Simulation summary

crystal, symmetry, case, functional, result, expt.
cubic LaLiRb2H6, No. 225, -, an estimate of Ce³⁺'s light (r2SCAN+U ΔSCF and a learned potential's force constants), "estimated ΔE_Stokes(Ce³⁺) 0.22 eV; est. emission FWHM per band (Ce³⁺ doublet, 300 K) 284 meV", -
monoclinic LaCa3H9, No. 8, -, r2SCAN, r2SCAN high-frequency relative permittivity 4.36, -
tetragonal AlZnSiN3, No. 122, -, HSE06, HSE06 bulk modulus 217 GPa; G_HSE06 129 GPa; elastic modulus E at the HSE06 level 323 GPa, -
orthorhombic Al2GaAs3, No. 36, -, r2SCAN+rVV10, calculated band gap 1.6 eV, -
rhombohedral AlIn4As5, No. 160, -, r2SCAN+rVV10, D_calc 5.29 g/cc; decomposition energy (negative if stable) 16 meV/atom; cohesion energy 3.35 eV per atom, -
perovskite BaZrS3, Pnma, -, r2SCAN+rVV10, shear modulus 37 GPa; modulus of elasticity 95 GPa, "Young's modulus = 84.2 GPa (single crystal, nanoindentation)"
rhombohedral V2MgB6, No. 166, -, r2SCAN, net spin moment 0.0 μB/atom, -
cubic GaIr(210) surface, No. 198, -, r2SCAN, surface energy per unit area 1.9 J/m², -
Ti4C3N, R-3m, "neutral N vacancy, N-rich", r2SCAN, defect formation energy 2.7 eV, -
monoclinic Mo2NbCrO10, No. 11, -, r2SCAN+U, OER overpotential 0.25 V; ΔG_O* − ΔG_OH* 1.31 eV; free energy of adsorption ΔG_ads of OH 1.48 eV, -
tetragonal Cu2BaO4, No. 88, -, r2SCAN+U, particle elongation (Gibbs–Wulff construction) 1; flatness of the Wulff polyhedron 1.49; Wulff area fraction of the main facet family 38 %; average surface energy of the equilibrium crystal shape 0.88 J/m²; formation energy of a 5 nm nanoparticle -1.282 eV per atom; particle sphericity from the Wulff construction 0.91, -
Cd6GeTe8, Imm2, -, HSE06, calculated minimum direct band gap 0.22 eV, -
CaNiGe, P21/c, -, r2SCAN, heat of formation -0.6 eV per atom, -
tetragonal W5Ge3, No. 140, -, r2SCAN, particle elongation (Gibbs–Wulff construction) 1.02; flatness of the Wulff polyhedron 1; Wulff area fraction of the main facet family 25 %; average surface energy of the equilibrium crystal shape 1.56 J/m²; formation energy of a 5 nm nanoparticle 0.409 eV per atom; particle sphericity from the Wulff construction 0.96, -
trirutile-type Ta2NiO6, -, -, r2SCAN+U, heat of formation -2.8 eV per atom, -
Ti2MoAl, Pmma, (001) surface, r2SCAN, surface energy per unit area 1.8 J/m², -
tetragonal Sn4Ba5O13, No. 139, -, r2SCAN, net spin moment 0.0 μB/atom, -
hexagonal GaHf2, No. 194, -, r2SCAN, D_calc 12.30 g/cc; decomposition energy (negative if stable) 99 meV/atom; cohesion energy 5.55 eV per atom; density of states at the Fermi level 0.88 per eV per atom, -
triclinic Au11Be6AgO24, No. 2, -, r2SCAN+rVV10, D_calc 8.91 g/cc; decomposition energy (negative if stable) 14 meV/atom; cohesion energy 4.25 eV per atom, -
orthorhombic Te2SO7, No. 31, start: r²SCAN, GW (G₀W₀@r2SCAN), calculated band gap 5.8 eV, -
HfTi2SnC2Sb, P21/m, -, r2SCAN, heat of formation -0.7 eV per atom, -
Ca9(HTe)(OH)17, Cm, -, r2SCAN+rVV10, net spin moment 0.0 μB/atom, -
tetragonal Ni2RbP4(211) surface, No. 139, NM calculation, PBEsol, surface energy per unit area 0.7 J/m², -
rhombohedral Mg5Ba5Li4K6H30, No. 166, -, "an estimate of Ce³⁺'s light (r2SCAN+U ΔSCF and a learned potential's force constants, scaled to measurement)", estimated Ce³⁺ 5d→4f emission energy 1.71 eV, -
Sc5Ge2S3, Cmmm, -, r2SCAN, compression modulus 101 GPa, -
trigonal Zn2MgTe2Se, No. 156, -, r2SCAN+rVV10, D_calc 4.92 g/cc; decomposition energy (negative if stable) 20 meV/atom; cohesion energy 2.98 eV per atom, -
W2TeSe3, P3m1, -, r2SCAN+rVV10, compression modulus 50 GPa, -
monoclinic Ni4B3(110) surface, -, NM calculation, r2SCAN, surface energy per unit area 2.2 J/m², -
rhombohedral Lu2Te3, No. 166, -, r2SCANh, cell volume per atom 34 A^3/atom, -
triclinic AuPt7Cu6Ca2O24, No. 2, -, r2SCAN+U, cell volume per atom 11 A^3/atom, -
tetragonal BeZn2HgTe4, No. 111, -, r2SCAN+rVV10, D_calc 6.29 g/cc; decomposition energy (negative if stable) 27 meV/atom; cohesion energy 2.65 eV per atom, -
monoclinic Y4LaBaO8, No. 11, -, r2SCAN, cell volume per atom 15 A^3/atom, -